Calculated properties

DFT (PBEsol) gives CdPbH₃F₃ (Pmmm) a near-Fermi-level density of states (DOS, window half-width ≈ 0.2 eV) of 0.175 states/eV per atom.
DFT (LDA) predicts that SrCaTi₂O₆ (P4/mmm) has a calculated VBM–CBM gap of 1.69 eV.
GFN1-xTB (tight binding) gives Si5C3Ge2 (Cm) (remark: doubtful: this method may have relaxed the cell to another structure than the given one) a near-Fermi-level density of states (DOS, window half-width ≈ 0.2 eV) of 0.270 states/eV per atom.
DFT (PBEsol) predicts that hexagonal CuSe (+3% isotropic strain within the (0001) plane) has an out-of-plane strain normal to (0001) of -1.202 %.
revPBE gives pyrochlore In₂Ge₂O₇ (+2% isotropic strain within the (001) plane) an electron band mass of 0.18 mₑ.
SevenNet-l3i5 (machine-learned potential) predicts that LaAu (Cmcm) (at 2 GPa) (remark: without LO-TO splitting) has a highest Γ-point phonon frequency of 111 1/cm.
DFT (LDA) predicts that AuTlO2 (P4mm) has a near-Fermi-level density of states (DOS, window half-width ≈ 0.2 eV) of 0.713 states/eV per atom and an average Fermi velocity of 3.640 10⁵ m/s.
DFT (PBEsol) gives RhCuAl6 (P-6m2) (at 2.5 GPa) a lattice parameter a of 4.276 Å, a lattice parameter c of 7.526 Å, a calculated density of 4.575 g/cc and a mean nearest-neighbor separation of 2.462 Å.
RPBE predicts that BaAl2ZrO6 (R32) (at 4 GPa) has a V/N of 11.2 Å³/atom.
DFT (PBE) gives Ge₃Si (R3m) (shear strain of +3.6% between the [0001] and [112̄0] directions) a strain energy of 4.318 meV per atom and a σ_shear of 1.663 GPa.
WC gives ZrTiN₂ (P4/mmm) (remark: doubtful: it includes the strain energy of another functional's geometry) a ΔH_f of -1.87 eV/atom.
DFT (PBEsol) predicts that MnPb (P2₁3) has a magnetization M of 1.57 μB/atom.
DFT (PBEsol) predicts that Ag (Fm-3m) has a V/N of 16.6 Å³/atom. Experiment gives it a volume of 17.05 Å³/atom (293 K, diffraction).
r2SCAN+D4 predicts that InGa3TeSe3 (P3m1) has a V/N of 27.3 Å³/atom.
PBE+U gives KScZr₂O₆ (Pmm2) (remark: doubtful) a hole conductivity effective mass (directional harmonic mean) of 2.250 mₑ.
DFT (PBE) gives RuCoSn2 (P21) (+0.5% biaxial strain in the (010) plane) a calculated VBM–CBM gap of 0.00 eV.